Simulation summary

Calculations on B20 MnSi (P213) with r2SCAN yield a total magnetic moment per atom of 1.01 μ_B/atom. Experimentally, it has a saturation moment per atom of 0.2 μB (cubic B20, single crystal, SQUID magnetometry).

Calculations on Sc2Mg2Cd3Zn (P-4m2) with r2SCAN yield a total magnetic moment per atom of 0.00 μ_B/atom.

Calculations on La2BCN (I4mm, no. 107) with r2SCAN+rVV10 yield a total magnetic moment per atom of 0.00 μ_B/atom.

Calculations on In8Ca (Fmmm, no. 69) with r2SCAN yield a total magnetic moment per atom of 0.00 μ_B/atom.

Calculations on NbTiZr2Sb2 (P-4m2, no. 115) with r2SCAN yield a total magnetic moment per atom of 0.00 μ_B/atom.

Calculations on Bi2Sr4O (I4mm, no. 107) with r2SCAN+rVV10 yield a total magnetic moment per atom of 0.00 μ_B/atom.

Calculations on Bi6O4S5 (I4/mmm, no. 139) with r2SCAN+rVV10 yield a total magnetic moment per atom of 0.00 μ_B/atom.

With PBEsol, we obtain for Ca3WO6 (R3) a total magnetic moment per atom of 0.00 μ_B/atom.

Calculations on HgSiSe3 (C2221, no. 20) with r2SCAN yield a total magnetic moment per atom of 0.00 μ_B/atom.

With r2SCAN+rVV10, we obtain for KYbAu2Sb2 (P-3m1) (remark: the magnetic order is undecided) a total magnetic moment per atom of 0.07 μ_B/atom.

With r2SCAN+rVV10, we obtain for HgNaI (Cmcm, no. 63) a total magnetic moment per atom of 0.00 μ_B/atom.

With HSE06+D3, we obtain for CdBr2 (Cmcm, no. 63) a total magnetic moment per atom of 0.00 μ_B/atom.

Calculations on Ti3K4S14 (C2/c, no. 15) with r2SCAN+rVV10 yield a total magnetic moment per atom of 0.00 μ_B/atom.

With r2SCAN, we obtain for Cd3NaSbO6 (R-3c, no. 167) a total magnetic moment per atom of 0.00 μ_B/atom.

Calculations on Mg2LaSi2 (P4/mmm, no. 123) with r2SCAN yield a total magnetic moment per atom of 0.00 μ_B/atom.

With r2SCAN, we obtain for LiScTe2O6 (R3, no. 146) a total magnetic moment per atom of 0.00 μ_B/atom.